{"compound": "YTiGe", "space_group": "P4/nmm", "method": "vdW-DF3-opt1", "volume [Å³/atom]": 20.3, "experiment": "volume 20.85 Å³/atom (diffraction)"}
{"compound": "CoSi", "space_group": "Pnma", "system": "biaxial ε_∥ = -2.4%, (001) plane", "method": "MACE-MPA-0 (machine-learned potential)", "volume [Å³/atom]": 11.3}
{"compound": "KAlSeS", "space_group": "C2", "method": "WC", "volume [Å³/atom]": 31.9}
{"compound": "In2Al5As6Bi", "space_group": "R3m", "method": "DFT (LDA)", "volume [Å³/atom]": 24.8}
{"compound": "AlVO4", "space_group": "P2/c", "method": "DFT-r2SCAN", "volume [Å³/atom]": 9.1}
{"compound": "Ti2TaAl5", "space_group": "Pmmm", "method": "DFT-r2SCAN", "volume [Å³/atom]": 15.9}
{"compound": "HfWTi2C4", "space_group": "R3m", "method": "HSE03", "volume [Å³/atom]": 10.6}
{"compound": "Na4PdPtSe4", "space_group": "Cm", "method": "DFT-r2SCAN", "volume [Å³/atom]": 22.5}
{"compound": "WMoSSe3", "space_group": "P3m1", "method": "rVV10", "volume [Å³/atom]": 20.6}
{"compound": "Pt2AgAu5", "space_group": "I4/mmm", "method": "DFT-r2SCAN", "volume [Å³/atom]": 16.9}
{"compound": "stannite Cu2HgGeS4", "space_group": "I-42m", "method": "vdW-DF-C09", "volume [Å³/atom]": 20.0, "experiment": "volume 19.84 Å³/atom (diffraction)"}
{"compound": "ZnSiAs2", "space_group": "R3m", "system": "biaxial ε_∥ = -1%, (11-20) plane", "method": "DFT-HSE06", "volume [Å³/atom]": 21.7}
{"compound": "trigonal BaSi2", "system": "P = 1 GPa", "method": "DFT-r2SCAN", "volume [Å³/atom]": 25.1, "experiment": "BaSi2 (P-3m1) at ambient pressure: volume 25.20 Å³/atom (diffraction)"}
{"compound": "NaMgP", "space_group": "P4/nmm", "method": "DFT-PBEsol", "volume [Å³/atom]": 21.1}
{"compound": "BaCaSe2", "space_group": "R-3m", "method": "PET-OMAD-S (machine-learned potential)", "volume [Å³/atom]": 30.0}
{"compound": "Ca3Cd2Al", "space_group": "P4/mmm", "method": "DFT-r2SCAN", "volume [Å³/atom]": 27.1}